Formula	Symmetry	System	measured	Method	K_0 [GPa]
TiSnSi₂O₈	Pm	-	-	MACE-MPA-0 (machine-learned potential)	223
zinc-blende GaN	F-43m	at 4 GPa	GaN (hexagonal, P63mc) at ambient pressure: bulk modulus = 193 GPa (isotropic Voigt average from measured single-crystal stiffnesses)	GGA-PBEsol	206
SrPbTi₂O₆	Fm3̄m	keeping the BaSrTi₂O₆ lattice	-	MACE-MPA-0 (machine-learned potential)	158
rock-salt zinc oxide	-	-	bulk modulus = 191 GPa (powder, 300 K, X-ray P-V-T Birch-Murnaghan fit)	LAK	190
V₄CN₃	Pm3̄m	at 7.5 GPa	-	r²SCAN	366
TiTaCo₆	P4/mmm	-	-	SevenNet-l3i5 (machine-learned potential)	187
Cd₂ZnS₃	I4̄m2	-	-	PW91	61
CrTiNbN₃	P3m1	-	-	PET-OMat-S (machine-learned potential)	245
PbCuPF	P4/mmm	-	-	GGA-PBEsol	68
B2 CdAg	-	-	-	PET-OMat-S (machine-learned potential)	71
YRu4Al8	I4/mmm	-	-	PET-OMat-S (machine-learned potential)	135
CoNi₂Pd	Cmmm	-	-	MACE-MPA-0 (machine-learned potential)	194
TiMoCN	R3m	-	-	SevenNet-0 (machine-learned potential)	260
Na₂WSe₄	Fd3̄m	-	-	PET-MAD-S 1.6 (machine-learned potential)	25
B2 FeRh	Pm-3m	-	-	WC	222
Al₃BSb₂As₂	Pmm2	-	-	SevenNet-0 (machine-learned potential)	67